Calculated properties

We ran MACE-MPA-0 (machine-learned potential) on KLaSn2O6 (space group I-42m) and found that its volume is 13.6 Å³ per atom.

When MoSn2O6 (space group P42/mnm) is calculated with GGA-PBEsol (remark: doubtful), the volume is 12.0 Å³ per atom.

When Ti3VB4 (space group Cm) is calculated with GGA-PBEsol (remark: doubtful: it relaxed to a cell whose proportions differ from the given one's by over 8%), the volume is 10.0 Å³ per atom.

We ran r2SCAN+D3(BJ) on Ta5Nb4 (space group Fmmm) and found that its volume is 17.8 Å³ per atom.

We ran PET-OMat-S (machine-learned potential) on In2AlPSb2 (space group I-4m2) and found that its volume is 30.9 Å³ per atom.

When PtNiSb4 (space group P2/m) is calculated with r2SCAN+rVV10, the volume is 22.2 Å³ per atom.

We ran GGA-PBEsol on Cu2ZnGeSe3Te (space group Amm2) and found that its volume is 22.8 Å³ per atom.

We ran SG4 on magnesium aluminate spinel and found that its volume is 9.5 Å³ per atom. Experiment gives MgAl2O4 (Fd-3m) a volume of 9.87 Å³/atom (diffraction).

When AgBO2 (space group C2/c) is calculated with PET-OMAD-S (machine-learned potential), the volume is 12.1 Å³ per atom.

When Ru3RhAl4 (space group P4/mmm) is calculated with GGA-PBEsol, the volume is 13.2 Å³ per atom.

We ran GGA-PBEsol on Zr8N3O2 (space group C2/m) and found that its volume is 14.5 Å³ per atom.

We ran SOGGA on ZrPd8 (space group Immm) and found that its volume is 14.9 Å³ per atom.

We ran PET-OMat-S (machine-learned potential) on Ca2Pd2Au3 (space group C2/m) and found that its volume is 20.8 Å³ per atom.

When V4Pd (space group Fmmm) is calculated with GGA-PBEsol, the volume is 13.3 Å³ per atom.

We ran MACE-MPA-0 (machine-learned potential) on Na2CrF4 (space group P21/c) and found that its volume is 13.8 Å³ per atom. In experiments on it, the volume is 12.92 Å³/atom (diffraction).

We ran PET-OMat-S (machine-learned potential) on Fe5SbAs3 (space group Imm2) and found that its volume is 14.6 Å³ per atom.

We ran r²SCAN on ZrAuCuNi3 (space group R3m) and found that its volume is 13.2 Å³ per atom.

We ran r²SCAN on Y3ZnGa2 (space group P4/mmm) and found that its volume is 22.6 Å³ per atom.

When Ga8As3PSb4 (space group R-3m) is calculated with MACE-MPA-0 (machine-learned potential), the volume is 21.2 Å³ per atom.

When AgGaSTe (space group I212121) is calculated with HSE, the volume is 26.0 Å³ per atom.

We ran r²SCAN on V2MoPd (space group P4/mmm) and found that its volume is 14.3 Å³ per atom.

We ran HSE on Rb3NbS2Te2 (space group Fmm2) and found that its volume is 39.8 Å³ per atom.

When Ca4Ga2Al (space group R-3m) is calculated with PET-MAD-S 1.6 (machine-learned potential), the volume is 27.8 Å³ per atom.

We ran r²SCAN on Rb2In2SeS3 (space group Pm) and found that its volume is 26.3 Å³ per atom.

We ran GGA-PBEsol on KTlCl2 (space group Fm-3m) and found that its volume is 26.4 Å³ per atom.

When Na2CuCl3 (space group I4/mmm) is calculated with r²SCAN, the volume is 19.9 Å³ per atom.

When Zn2SnGeP4 (space group I-4) is calculated with PET-OMAD-S (machine-learned potential), the volume is 21.0 Å³ per atom.

We ran r²SCAN on La2YLuO6 (space group R3) and found that its volume is 15.8 Å³ per atom.

When KRbAg2O4 (space group Amm2) is calculated with SCAN, the volume is 19.7 Å³ per atom.

When ZnHg4Se2Te3 (space group Cm) is calculated with MACE-MPA-0 (machine-learned potential), the volume is 32.9 Å³ per atom.

We ran HSE on Sn4S7O (space group R3m) and found that its volume is 22.3 Å³ per atom.

We ran MACE-MPA-0 (machine-learned potential) on SrMg4Ge3 (space group P4/mmm) and found that its volume is 22.9 Å³ per atom.